Simulation summary

When cubic double perovskite Sr2CrWO6 is calculated with DFT-PBE, the density of states within about 0.2 eV of the Fermi level is 0.149 states/eV per atom, the spin polarisation near the Fermi level is -100 % and the largest spin moment on one atom is 2.265 μB.
When FeScO3 in R32 (at the lattice parameters of FeAlO3) is calculated with DFT-PBE, the density of states within about 0.2 eV of the Fermi level is 0.497 states/eV per atom, the spin polarisation near the Fermi level is -100 % and the largest spin moment on one atom is 0.895 μB. Measurements on unstrained FeScO3 (R3c) find an ordered moment of 3.71 μB (for Fe, 5 K, neutron powder diffraction).
When Zr3CN in R-3 (-0.8% uniaxial strain along [0001]) is calculated with DFT-PBE, the density of states within about 0.2 eV of the Fermi level is 0.733 states/eV per atom.
When CsCl-type RhIn is calculated with RPBE, the density of states within about 0.2 eV of the Fermi level is 0.602 states/eV per atom and the mean Fermi velocity is 3.886 10⁵ m/s.